First-principles data

rhombohedral InGa4P2As3 in R3m by PBEsol -> electron effective mass m* 0.04 m0
orthorhombic Ba2BiInS5 in Cmc2_1 by GAM -> ΔEf -1.1 eV atom⁻¹
monoclinic Sn3O4 in P2_1/c by r2SCAN+rVV10 (remark: without LO-TO splitting) -> highest optical phonon frequency at Γ 722 cm⁻¹; vs observed: Sn3O4 (monoclinic, P21/c): highest zone-centre phonon = 700 cm⁻¹ (film, 295 K, Raman)
rhombohedral CdZn2S2Se in R3m by PBEsol+D3(BJ) -> calculated lowest direct bandgap 0.704 eV
CuAu-ordered CuInS2 in P-4m2, -1.5% biaxial strain in the (110) plane by HSE06 -> calculated lowest direct bandgap 1.174 eV, E(ε) − E(0) 2.211 meV atom⁻¹, average in-plane stress (σxx + σyy)/2 (tensile > 0) -1.107 GPa; vs observed: unstrained CuInS2 (tetragonal, I-42d): band gap = 1.5 eV (direct)
beta-V2O5, +2.4% uniaxial strain along [100], other dimensions held by PET-MAD-S 1.6+D3(BJ) (machine-learned potential) -> lowest Γ-point phonon frequency excluding acoustic modes (imaginary reported as negative) 89.17 cm⁻¹
monoclinic Ca3NbVO8 in Cm by HSE06 -> Γ-point frequency of the computational cell's topmost phonon branch 934.2 cm⁻¹
cubic MoMn2Al in Fm-3m, -3% biaxial strain in the (001) plane by PBEsol+SOC -> net magnetization 0.3 μ_B/atom
orthorhombic Pb2CdS3 in Immm, +4.5% biaxial strain in the (001) plane by PET-MAD-S 1.6 (machine-learned potential) -> lowest Γ-point phonon frequency excluding acoustic modes (imaginary reported as negative) -82.97 cm⁻¹
monoclinic ScInZn2Rh2O8 in C2/m by vdW-DF2 -> electron effective mass m* 0.59 m0
tetragonal AlGaSe5 in I-4 by vdW-DF-C09 -> lowest Γ-point phonon frequency excluding acoustic modes (imaginary reported as negative) 83.95 cm⁻¹
tetragonal Ni3CuAl2 in P4/mmm by HSE06 -> calculated E_gap 0.0 eV